Calculated properties

[MS2] GaSe, 2D sheet: ionization potential (IP) = 6.00 eV
[hybrid DFT (HSE06)] monoclinic FeAsS [#14], (010)-oriented surface, slab thickness = 5.6 Å (remark: doubtful): ionization potential (IP) = 5.30 eV
[PBE+D3(BJ)] orthorhombic Cu2GeSe3, (100)-oriented surface, slab thickness = 4.0 Å: ionization potential (IP) = 4.76 eV
[r²SCAN+D3(BJ)] monoclinic SiGeO4 [#4], (100)-oriented surface, slab thickness = 4.4 Å: ionization potential (IP) = 8.75 eV
[DFT-PBEsol] Hf3ZrS8, 2D sheet: ionization potential (IP) = 6.41 eV
[DFT (r2SCAN)] orthorhombic CdAs [#61], (001)-oriented surface, slab thickness = 4.1 Å: ionization potential (IP) = 4.74 eV
[DFT-PBE] CdZnTe2 [R3m], (11-20) surface, 9.0 Å film: ionization potential (IP) = 5.30 eV
[rev-vdW-DF2] rhombohedral MoS2, 2D sheet, 2-layer-thick film (remark: doubtful): ionization potential (IP) = 5.48 eV [expt.: MoS2 (2H monolayer, P63/mmc): ionisation energy 6.02 eV (monolayer, UPS)]
[rev-vdW-DF2] monoclinic LiAgF4 [#14], (001)-oriented surface, slab thickness = 8.1 Å: ionization potential (IP) = 9.39 eV
[hybrid DFT (HSE06)] TiSn2S6, Hf-on-Sn substitution in a sheet, on 1 of 6 sublattice sites (remark: doubtful: the step to a band edge, which was taken from another method's bands, may not hold here): ionization potential (IP) = 7.08 eV
[DFT-PBEsol] SnGeO4, (100) film, about 10 Å thick ({110} on the underlying tetragonal axes): ionization potential (IP) = 7.77 eV
[DFT (LDA)] MgBeO2 [P3m1], (11-20) surface, 4.5 Å film: ionization potential (IP) = 5.78 eV